Calculated properties

| compound | symmetry | system | theory | result | measured |
|---|---|---|---|---|---|
| Ta<sub>5</sub>Ag<sub>3</sub> | C2/m | +1.6% equibiaxial strain in (010) | r²SCAN | density of states within about 0.2 eV of the Fermi level 0.808 states/eV per atom; energy relative to the unstrained cell 7.429 meV/atom; mean in-plane stress, positive in tension 4.000 GPa | - |
| Hf<sub>3</sub>ZrSb<sub>2</sub>As<sub>2</sub> | P-3m1 | ordered P-3m1 structure with 20% unlike-atom pairs | r²SCAN | formation energy -0.98 eV per atom | - |
| Pd<sub>6</sub>SbTe<sub>2</sub> | I4mm | - | HSE | formation energy -0.55 eV per atom | - |
| YScAlIn<sub>3</sub>Te<sub>6</sub> | C2 | ordered C2 structure with 47% unlike-atom pairs | r²SCAN | volume 32.5 Å³ per atom | - |
| kyanite (Al<sub>2</sub>SiO<sub>5</sub>) | - | uniaxially strained by +1.5% along [010] | r²SCAN | computed band gap 6.56 eV | unstrained Al2SiO5 (kyanite, P-1): band gap 9.4 eV (300 K, normal-incidence specular reflectance) |
| TiMo8 | I4/mmm | - | r²SCAN | elastic constant C33 462.0 GPa; elastic constant C44 93.76 GPa; Poisson's ratio (Hill average) 0.303; longitudinal speed of sound in a polycrystal 6.473 km/s; transverse speed of sound in a polycrystal 3.440 km/s; elastic Debye temperature 457.6 K | - |
| bismuth oxyselenide | I4/mmm | - | PET-OMat-S (machine-learned potential) | volume 19.1 Å³ per atom | volume 18.49 Å³/atom (diffraction) |
| K<sub>2</sub>Fe<sub>2</sub>AlGaH<sub>12</sub> | C2 | +3% equibiaxial strain in (001) | r²SCAN | volume 10.8 Å³ per atom | - |